## cubic TaMnRuAl intermetallic (space group F-43m), -1% (001) biaxial strain
DFT (LDA) results
density of states within about 0.2 eV of the Fermi level: 0.888 states/eV per atom
mean Fermi velocity: 2.446 10⁵ m/s
spin polarisation near the Fermi level: -50.37 %
largest spin moment on one atom: 0.670 μB
energy relative to the unstrained cell: 3.477 meV/atom
mean in-plane stress, positive in tension: -3.983 GPa

## Bi1 Sb1 Se3, freestanding sheet, strained +2.4% along both in-plane axes
DFT (r2SCAN) results
remark: doubtful
ionization potential: 5.99 eV

## trigonal barium lanthanum ruthenium oxide (Ba2LaRu3O9) (space group P-3m1)
PET-OMat-S (machine-learned potential) results
volume: 13.1 Å³/atom

## HgAl5 (space group P2/m)
PBE+D3 results
remark: doubtful: the k-mesh, or the interpolation on it, may be too coarse
density of states within about 0.2 eV of the Fermi level: 0.373 states/eV per atom

## tetragonal ordered Ni3Ge0.5Si0.5 (space group P4/mmm), uniaxial strain ε = -2% along [001]
DFT-PBE results
volume: 11.1 Å³/atom

## Co3Al (space group P-3m1), -2% uniaxial strain along [11-20]
MACE-MPA-0 (machine-learned potential) results
volume: 11.6 Å³/atom

## half-Heusler TiCoSb (space group F-43m)
DFT (r2SCAN) results
remark: without LO-TO splitting
highest zone-center phonon: 261 cm-1
expt.: highest zone-centre phonon 264 cm⁻¹ (half-Heusler, 300 K, Raman spectroscopy)

## orthorhombic Cu1 Ga1 S1 Se1 (space group Pmm2), +1% (001) biaxial strain
DFT-PBE results
volume: 21.2 Å³/atom

## trigonal Cd3 Se3 Te1 Zn1 (space group P3m1)
DFT-PBEsol results
bulk modulus: 52 GPa

## Ti6AlSiC4 (space group P-6m2), +1% biaxial strain in the (0001) plane
DFT (r2SCAN) results
lattice constant a: 3.099 Å
lattice constant c: 18.05 Å
density: 4.317 g/cm³
mean distance to the nearest neighbour: 2.225 Å
shortest distance from Si to its first shell of neighbours: 2.704 Å
longest distance from Si to its first shell of neighbours: 2.704 Å
expt.: unstrained Ti3Si0.5Al0.5C2 (alloy, P63/mmc): density 4.35 g/cm³ (polycrystal, 298 K)

## cubic Li2AgPb intermetallic (space group F-43m)
rev-vdW-DF2 results
bulk modulus: 39 GPa

## monoclinic WP2, under 1.5 GPa
DFT (r2SCAN) results
density of states within about 0.2 eV of the Fermi level: 0.262 states/eV per atom

## monoclinic lanthanum yttrium oxide (LaY5O9) (space group Cm), ε_biax = +1.6% in the (001) plane, all other strains zero
DFT-PBE results
remark: doubtful
hole mass (harmonic mean over directions): 4.778 m_e

## MgCdZnTe3 (space group P3m1), +1% biaxial strain in the (0001) plane
DFT-PBE results
remark: doubtful
static dielectric constant: 11.1

## fcc Ru
LAK results
volume: 14.1 Å³/atom
expt.: Ru (P63/mmc): volume 13.55 Å³/atom (diffraction)

## monoclinic K1 La1 S4 Si1 (space group P21/m), +1.2% (001) biaxial strain
TPSS results
computed band gap: 2.85 eV

## orthorhombic indium tantalum oxide (InTaO4) (space group Cmmm)
DFT-PBE results
volume: 12.8 Å³/atom
expt.: InTaO4 (P2/c): volume 11.98 Å³/atom (diffraction)

## orthorhombic ordered CdS0.8Se0.2 (space group Imm2), uniaxial strain ε = -1.2% along [001]
DFT-PBEsol results
electron effective mass: 0.10 m_e

## orthorhombic ZrNbCu2 intermetallic (space group Amm2)
DFT-PBEsol results
remark: doubtful: it includes the strain energy of another functional's geometry
formation energy: 0.06 eV/atom

## tetragonal zinc tin oxide (ZnSnO2) (space group P4/nmm)
DFT-PBEsol results
formation energy: -1.20 eV/atom

## orthorhombic ordered Ge0.25Si0.75O2 (space group Cmmm), -0.8% (001) biaxial strain
rigid-ion Morse (force field) results
energy relative to the unstrained cell: 1.507 meV/atom
mean in-plane stress, positive in tension: -3.599 GPa

## hexagonal Ta5Si3 (space group P63/mcm), +1% biaxial strain in the (0001) plane
DFT-PBE results
lattice constant a: 7.601 Å
lattice constant c: 5.246 Å
density: 12.51 g/cm³
mean distance to the nearest neighbour: 2.625 Å
shortest distance from Si to its first shell of neighbours: 2.626 Å
longest distance from Si to its first shell of neighbours: 3.072 Å
expt.: unstrained Ta5Si3 (P63/mcm): a = 7.474 Å; unstrained Ta5Si3 (hexagonal, P63/mcm): density 13060 kg/m³

## Cs2CaH2Cl2 (space group P4/mmm)
PBE+D3(BJ) results
static dielectric constant: 6.3

## trigonal gold aluminum selenide (AuAlSe2) (space group P3m1)
DFT-PBE results
density: 5.869 g/cm³
mean distance to the nearest neighbour: 2.482 Å
lattice constant a: 4.247 Å
mean distance from the Al site to its 4 nearest neighbours: 2.564 Å

## Mo2Se3Te (space group Imm2), +3% biaxial strain in the (010) plane, other dimensions held
r²SCAN+D3(BJ) results
computed band gap: 0.39 eV
expt.: Mo2Se3Te (alloy, P63/mmc): optical gap 1.42 eV (1 layer, photoluminescence peak)

## PtCo2Si6 (space group Immm)
DFT (r2SCAN) results
density of states within about 0.2 eV of the Fermi level: 0.247 states/eV per atom

## orthorhombic ordered Zr0.75Hf0.25O2 (space group Pmm2), uniaxial strain ε = +0.75% along [100]
DFT-PBEsol results
electron effective mass: 0.79 m_e

## triclinic As1 Bi1 F12 Li2 (space group P-1), uniaxial strain ε = -1% along [001]
SevenNet-l3i5 (machine-learned potential) results
volume: 13.8 Å³/atom

## hexagonal C1 N4 Nb5 (space group P-6m2), under 12 GPa
MACE-MPA-0 (machine-learned potential) results
volume: 10.7 Å³/atom

## cubic PdAl intermetallic (space group Pm-3m), keeping the PdCu lattice
MACE-MPA-0 (machine-learned potential) results
shear modulus (Hill average): 49.01 GPa
Young's modulus (Hill average): 136.0 GPa
elastic constant C11: 224.7 GPa
elastic constant C12: 188.6 GPa
elastic constant C44: 93.08 GPa
Poisson's ratio (Hill average): 0.387

## cubic ordered Ca0.75Sr0.25 (space group Pm-3m)
SCAN results
formation energy: 0.01 eV/atom

## trigonal ordered Sb2Se0.75S0.25 (space group P3m1), keeping the Bi8Se3S lattice
PBE+D3(BJ) results
remark: doubtful
density of states within about 0.4 eV of the Fermi level: 0.468 states/eV per atom